Simulation summary

Crystal; Space group; System; Method; Result; measured
FePd₄; #12; -; DFT-r2SCAN; net magnetization 0.9 Bohr magnetons per atom; -
CuGeSiO₅; #11; -; r2SCAN+U+rVV10; volume per atom 12 Å3/atom; -
LiY₄Si₃; #140; -; DFT-r2SCAN; "density ρ 4.01 g/cc; E_hull (compound itself excluded from the hull) 14 meV/atom; cohesive energy Ec 4.75 eV per atom; N(EF) 0.61 per eV per atom"; -
BiSb₃Te₆; #160; -; r2SCAN+rVV10; "G 20 GPa; Young's modulus (Y) 49 GPa"; "BiSb3Te6 (alloy, R-3m): shear modulus 20 GPa (ultrasonic pulse-echo); Bi0.5Sb1.5Te3 (alloy, R-3m): Young's modulus 51 GPa (polycrystal, melt spun, plasma activated sintered, pulse-echo)"
SrRh (221); #221; -; DFT-r2SCAN; vacuum work function 2.4 eV; -
Tl₂HfO₃; #63; -; DFT-HSE06; computed Eg^dir 3.33 eV; -
Ca₃LaO₄ (310); #221; -; DFT-r2SCAN; surface energy per unit area 0.8 J m⁻²; -
Ru₂AlSi₂; #164; -; DFT-r2SCAN; "density ρ 6.63 g/cc; E_hull (compound itself excluded from the hull) 267 meV/atom; cohesive energy Ec 5.54 eV per atom; N(EF) 0.56 per eV per atom"; -
CaPo; P63/mmc; interstitial H; r2SCAN, against HSE06's band edges; "donor ionization energy ΔED from the conduction band edge 1.33 eV; depth of the deepest CTL from the closest band edge 0.84 eV; acceptor level above the VBM 0.84 eV; formation energy of H_i⁺ at the VBM 1.28 eV"; -
MgFe₂Ir₄Be (101); #141; -; DFT-r2SCAN; vacuum work function 4.4 eV; -
rock-salt BaPo; -; -; r2SCAN+rVV10; incompressibility 29 GPa; -
Mg2Zn2As2Te; R-3m; -; HSE06+D3; net magnetization 0.0 Bohr magnetons per atom; -